Simulation summary

1. O2 Sn1 (#227): SevenNet-l3i5 (machine-learned potential) volume 15.4 Å³/atom; vs experimental value: O2 Sn1 (P42/mnm): volume 11.92 Å³/atom (diffraction)
2. Sb2 Zn1 Zr6 (#189), at 1 GPa: PET-OMat-S (machine-learned potential) volume 21.9 Å³/atom